Simulation summary

Task: estimate the r2SCAN+D3(BJ) result for tin(IV) sulfide (R-3m, No. 166) ((10-10)-plane biaxial strain: +1%).
Answer: theoretical band gap 1.6 eV
In experiments on unstrained SnS2 (P-3m1), the band gap is 2.28 eV (single crystal, XPS and inverse photoemission).

Q: What does DFT (PBEsol) give for PtBa<sub>2</sub>O<sub>2</sub>F<sub>2</sub> (I4/mmm, No. 139) ((110)-plane biaxial strain: -3.6%)?
A: The theoretical band gap is 0.0 eV.

Task: estimate the r2SCAN meta-GGA result for Al<sub>5</sub>Pt (P-3m1, No. 164).
Answer: bulk modulus 113 GPa

Q: What does DFT (PBEsol) give for Sn<sub>7</sub>Au<sub>2</sub>Ca (I4/mmm, No. 139)?
A: The volume is 26 Å³ per atom.

Q: What does r2SCAN0 give for cubic perovskite NiAgF<sub>3</sub> (Pm-3m, No. 221)?
A: The theoretical band gap is 4.9 eV.

Q: What does DFT (PBEsol) give for RhCu3Al6 (P3m1)?
A: The bulk modulus is 125 GPa.

Task: estimate the CHGNet 0.3.0 (machine-learned potential) result for Mg<sub>3</sub>S<sub>2</sub>Te (P-3m1, No. 164).
Answer: volume 21 Å³ per atom

Task: estimate the HSE06 hybrid DFT result for Al<sub>4</sub>Fe<sub>5</sub>Ge (P4/mmm, No. 123) (remark: doubtful: the cell isn't fully relaxed).
Answer: formation energy 0.1 eV per atom

Task: estimate the rVV10 result for CH<sub>7</sub>P<sub>7</sub>O<sub>4</sub> (Pc, No. 7).
Answer: lowest optical phonon at the zone centre (negative if imaginary) 15.54 cm⁻¹

Task: estimate the r2SCAN meta-GGA result for SnLi<sub>2</sub>GeSe<sub>4</sub> (Cm, No. 8).
Answer: volume 25 Å³ per atom

Q: What does r2SCAN+D3(BJ) give for CH3F2NOS (P-1) (-2% biaxial strain in the (100) plane)?
A: The theoretical smallest direct gap is 5.739 eV.

Q: What does N12 give for CuAuK<sub>4</sub>AsP (Cm, No. 8) (external pressure of 2 GPa)?
A: The mean electron effective mass is 0.36 electron masses.

Task: estimate the DFT (PBEsol) result for germanium diselenide (Fdd2, No. 43) (shear strain of +5.4% between the [100] and [010] directions).
Answer: theoretical band gap 1.3 eV
In experiments on unstrained GeSe2 (amorphous), the optical gap is 2.24 eV (298 K, approximate).

Task: estimate the HSE06 hybrid DFT result for Pt<sub>2</sub>P (P4/mmm, No. 123).
Answer: theoretical band gap 0.0 eV

Q: What does rev-vdW-DF2 give for HfNb3Si2Ge2 (Pm)?
A: The density of states within about 0.2 eV of the Fermi level is 0.572 states/eV per atom.

Task: estimate the rev-vdW-DF2 result for ZrSeTe (P1).
Answer: formation energy -1.1 eV per atom

Task: estimate the HSE06 hybrid DFT result for RhIrBa<sub>2</sub>Sb<sub>2</sub>F<sub>2</sub> (P-4m2, No. 115).
Answer: theoretical band gap 0.0 eV

Q: What does PBEsol+DMFT give for ZrNbSe2Te2 (P-3m1)?
A: The largest lasting moment of a d shell in the paramagnet is 0.319 μB, the largest instantaneous moment of a d shell is 1.738 μB and the mass enhancement of the quasiparticles is 1.152.

Q: What does r2SCAN meta-GGA give for layered perovskite strontium pyroniobate (Cmc2<sub>1</sub>, No. 36) ((001)-plane biaxial strain: -4.5%)?
A: The longest distance from O to its first shell of neighbours is 2.589 Å and the strain normal to the (001) plane is 5.719 %.

Q: What does DFT (PBEsol) give for Al<sub>2</sub>Ti<sub>6</sub>PN (C2/m, No. 12)?
A: The formation energy is -0.8 eV per atom.

Q: What does HSE06 hybrid DFT give for A15 Nb3Sn (Pm-3n) (+0.8% uniaxial strain along [001])?
A: The theoretical band gap is 0.0 eV.
Measurements on unstrained Nb3Sn (A15, Pm-3n) find a band gap of 0 eV (a metal, no gap).

Q: What does BEEF-vdW give for Pt<sub>5</sub>Co (P4/mmm, No. 123) (remark: doubtful)?
A: The formation energy is 0.0 eV per atom.

Q: What does evGW@r2SCAN give for hafnia (Pbcn, No. 60) ([001] axis strained by +1.5%, remaining dimensions unchanged)?
A: The theoretical smallest direct gap is 7.288 eV.
Measurements on unstrained HfO2 (monoclinic, P21/c) find a smallest direct gap of 5.61 eV (powder, 300 K, diffuse reflectance).

Task: estimate the DFT (PBEsol) result for BiNa<sub>2</sub>LaS<sub>4</sub> (P-1, No. 2) (under uniaxial strain of -1% in the [001] direction).
Answer: mean electron effective mass 0.90 electron masses